{"compound": "L12 Fe3Ge", "system": "Pd at the Ge position (PdGe), site fraction 1/8", "method": "BEEF-vdW", "remark": "doubtful", "net spin magnetization integrated over the cell [Bohr magnetons]": 55.01}
{"compound": "tetragonal Ag2 Au9 Mn1", "space_group": "P4/mmm", "method": "GGA-PBEsol", "remark": "not the ground state", "electronic DOS in a window of about ±0.4 eV centered on the Fermi energy [states/eV per atom]": 0.357, "spin polarization near the Fermi level [%]": -19.93, "maximum local spin moment [Bohr magnetons]": 4.166}
{"compound": "orthorhombic Pd1 Ru3 Si3 Zr2(010) surface", "space_group": "Amm2", "system": "10.9-Å-thick slab", "method": "r2SCAN+D3(BJ)", "electronic DOS in a window of about ±0.2 eV centered on the Fermi energy [states/eV per atom]": 0.570}
{"compound": "trigonal Ca2 Ra1 Sb2(11-20) surface", "space_group": "P-3m1", "system": "10.3-Å-thick slab", "method": "HSE", "IP [eV]": 4.1}
{"compound": "monoclinic In1 Nb1 O4", "space_group": "P2/c", "system": "Lu at the Nb position (LuNb), with 12.5% lutetium", "method": "r²SCAN", "calculated maximum gap around the Fermi energy [eV]": 3.131, "calculated energy of the lowest unoccupied state relative to the highest occupied state [eV]": 0.325}
{"compound": "IrPtNi2Al4", "space_group": "I4mm", "system": "(100) surface, 4.1 Å film", "method": "r²SCAN", "electron work function [eV]": 5.0}
{"compound": "tetragonal Nb3 Si2", "space_group": "P4/mbm", "method": "TPSS", "electronic DOS in a window of about ±0.4 eV centered on the Fermi energy [states/eV per atom]": 0.590}
{"compound": "tetragonal Mg1 Ni2 P2", "space_group": "I4/mmm", "system": "Pt at the Ni position (PtNi), site fraction 1/10", "method": "HSE", "remark": "doubtful: it includes the strain energy of another functional's geometry", "substitutional energy [eV]": 0.2}
{"compound": "trigonal ordered Sn0.6Ge0.4Se2", "space_group": "P-3m1", "system": "Pb at the Sn position (PbSn) (site 2 of 2), site fraction 1/9", "method": "DFT-LDA", "remark": "doubtful: it includes the strain energy of another functional's geometry", "substitutional energy [eV]": 0.8}
{"compound": "tetragonal Ag1 As1 Li2 S4", "space_group": "I-42m", "method": "GAM", "mean electronic dielectric constant ε∞": 5.009, "orientationally averaged refractive index in the long-wavelength limit": 2.238, "birefringence (ne − no)": -0.126}
{"compound": "La2Rh2Zn", "system": "(001) film, about 12 Å thick (on the ordered crystal's own axes), with Cu for the outermost Rh", "method": "HSE", "electron work function [eV]": 3.4}
{"compound": "rhombohedral Cd1 Mg1 S6 Zn4", "space_group": "R3m", "system": "neutral Zn-on-Cd antisite (ZnCd), simulation box of 48 atoms", "method": "HSE", "calculated maximum gap around the Fermi energy [eV]": 2.978, "calculated energy of the lowest unoccupied state relative to the highest occupied state [eV]": 2.978}
{"compound": "trigonal C1 Si11", "space_group": "P3m1", "system": "As at the Si position (AsSi) (site 4 of 11), with 2.27% arsenic", "method": "GGA-PBEsol", "electronic DOS in a window of about ±0.4 eV centered on the Fermi energy [states/eV per atom]": 0.122}
{"compound": "Sc2Ni2Zn", "space_group": "Immm", "system": "(010) surface, 10.2 Å film", "method": "mBEEF", "remark": "doubtful: it includes the strain energy of another functional's geometry", "surface energy [J m⁻²]": 1.7}
{"compound": "V6Mo", "space_group": "R-3", "system": "(11-20) surface, 11.1 Å film", "method": "GGA-PBEsol", "electronic DOS in a window of about ±0.2 eV centered on the Fermi energy [states/eV per atom]": 1.465}
{"compound": "tetragonal Ga1 In1 O6 W1", "space_group": "P-421m", "system": "neutral O monovacancy (VO) (next to 2 In and 1 W), simulation box of 36 atoms", "method": "HISS", "calculated maximum gap around the Fermi energy [eV]": 2.313, "calculated energy of the lowest unoccupied state relative to the highest occupied state [eV]": 2.313}
{"compound": "triclinic P4 Ru1 Si4", "space_group": "P1", "system": "Pb at the P position (PbP) (site 2 of 4), site fraction 1/16", "method": "HSE", "calculated maximum gap around the Fermi energy [eV]": 0.917, "calculated energy of the lowest unoccupied state relative to the highest occupied state [eV]": 0.341, "net spin magnetization integrated over the cell [Bohr magnetons]": 1, "maximum local spin moment [Bohr magnetons]": 0.191, "measured": "undoped P4 Ru1 Si4 (P1): optical gap = 1.9 eV (at an unstated temperature, by diffuse reflectance)"}
{"compound": "tetragonal Br2 Cl4 Cs2 Ru1", "space_group": "I4/mmm", "method": "MACE-MPA-0 (machine-learned potential)", "GH [GPa]": 4.24, "VRH-averaged elastic modulus E [GPa]": 10.90, "elastic modulus C11 [GPa]": 16.21, "elastic modulus C12 [GPa]": 5.54, "elastic modulus C13 [GPa]": 5.17, "elastic modulus C33 [GPa]": 12.35}
{"compound": "trigonal O8 Si2 Sr3 V1", "space_group": "P-3m1", "system": "neutral Sr monovacancy (v_Sr) (23-fold site), simulation box of 42 atoms", "method": "MS0", "net spin magnetization integrated over the cell [Bohr magnetons]": 7}
{"compound": "orthorhombic Cu2 O1(110) surface", "space_group": "Cmcm", "system": "13.1-Å-thick slab", "method": "SOGGA", "remark": "doubtful: it includes the strain energy of another functional's geometry", "surface energy [J m⁻²]": 0.2}
{"compound": "monoclinic ordered GaTe0.125Se0.625S0.25", "space_group": "Pm", "system": "neutral S monovacancy (VS) (site 2 of 2), simulation box of 32 atoms", "method": "HSE06+D3(BJ)", "calculated maximum gap around the Fermi energy [eV]": 0.817, "calculated energy of the lowest unoccupied state relative to the highest occupied state [eV]": 0.817}
{"compound": "NbSe2IBr", "space_group": "P-1", "system": "sheet, 1 layer", "method": "HSE06+D3(BJ)", "calculated direct band gap [eV]": 2.097, "directional harmonic mean hole mass ⟨1/mh*⟩⁻¹ [m₀]": 1.263}
{"compound": "gamma′-GaSe", "method": "SCAN+rVV10", "atomic volume [A^3/atom]": 25, "measured": "GaSe (P63/mmc): volume = 24.13 Å³/atom (diffraction)"}
{"compound": "orthorhombic As2 Ge1", "space_group": "Pbam", "system": "free-standing 2D crystal, 1L", "method": "TM", "IP [eV]": 5.2}
{"compound": "tetragonal ordered Cd0.8Zn0.2S0.8Te0.2", "space_group": "I-4m2", "method": "r2SCAN+SOC", "remark": "doubtful: it includes the strain energy of another functional's geometry", "formation enthalpy [eV/atom]": -0.8}
{"compound": "3R-NbSe2", "space_group": "R3m", "system": "Cl substituting for Se (site 1 of 2), 1 in 32", "method": "rVV10", "remark": "doubtful: the cells may differ in a second way, such as a distortion that only some of them made, so their differences needn't come from the stated change", "electronic DOS in a window of about ±0.4 eV centered on the Fermi energy [states/eV per atom]": 0.701}
{"compound": "Li2TlAsS4", "space_group": "I-42m", "system": "(100) surface, 9.9 Å film", "method": "rev-vdW-DF2", "electron affinity (EA) [eV]": 4.3}
{"compound": "monoclinic Mg1 O8 Ta2 Ti1", "space_group": "C2", "system": "neutral O monovacancy (VO) (next to 1 Ta and 1 Ti), 24 atoms per supercell, pure elements as reference", "method": "GGA-PBEsol", "formation energy E_f [eV]": 5.2}
{"compound": "RaSr3S4", "space_group": "Cmmm", "system": "neutral Ra vacancy, 32-atom cell, from the pure elements", "method": "HSE", "remark": "doubtful: it includes the strain energy of another functional's geometry", "formation energy E_f [eV]": 7.8}
{"compound": "Ba2SeH2", "space_group": "P-3m1", "system": "(10-11) surface, 10.4 Å film", "method": "GGA-PBEsol", "surface energy [J m⁻²]": 0.7}
{"compound": "orthorhombic ordered Sn0.25Ge0.625Si0.125", "space_group": "Pmm2", "system": "neutral Ge monovacancy (VGe) (site 3 of 5), 32 atoms per supercell, pure elements as reference", "method": "optPBE-vdW", "remark": "doubtful: it includes the strain energy of another functional's geometry", "formation energy E_f [eV]": 1.5}
{"compound": "aragonite CaCO3(001) surface", "system": "7.9-Å-thick slab", "method": "GGA-PBEsol", "IP [eV]": 5.1}